crystal & space group & theory & remark & volume per atom [Å3/atom] & observed \\
\hline
CaF$_{12}$Sb$_2$ & C2, No. 5 & r2SCAN+D4 & - & 14.5 & - \\
copper divanadate & Fdd2, No. 43 & r2SCAN & not the ground state & 12.8 & volume 12.67 Å³/atom (diffraction) \\
WMo3C4 & Pmn21 & PET-OMAD-S (machine-learned potential) & - & 10.2 & - \\
BeTl2SiTe4 & I-42m & r2SCAN & - & 30.2 & - \\
Cu$_4$Y & I4/mmm, No. 139 & PBEsol & - & 14.9 & - \\
Na$_4$Se$_4$Sn & P$\bar{4}$2$_1$c, No. 114 & r2SCAN & - & 26.9 & - \\
Zr3Fe2Rh & P4/mmm & PBEsol & - & 16.0 & - \\
MgRh2Al & Fm-3m & HSE06 & - & 13.7 & - \\
Co3Ni3Cu10 & Cmmm & PBEsol & - & 11.0 & - \\
ordered AlP$_{0.8}$Sb$_{0.2}$ & Imm2, No. 44 & MACE-MPA-0 (machine-learned potential) & - & 22.2 & - \\
fluorite-type PtSn$_2$ & Fm$\bar{3}$m, No. 225 & r2SCAN & - & 22.8 & volume 22.25 Å³/atom (diffraction) \\
BaGaPd$_2$ & P6$_3$/mmc, No. 194 & PET-OMat-S (machine-learned potential) & - & 24.4 & - \\
VW3Ir4 & Imm2 & r2SCAN & - & 14.7 & - \\
CoIr$_2$Ni & P4/mmm, No. 123 & r2SCAN & - & 12.8 & - \\
ordered MnSi$_{0.75}$Ge$_{0.25}$ & R3, No. 146 & PET-OMat-S (machine-learned potential) & - & 12.0 & - \\
CoFe$_4$Pt$_3$ & I4/mmm, No. 139 & r2SCAN & - & 13.4 & - \\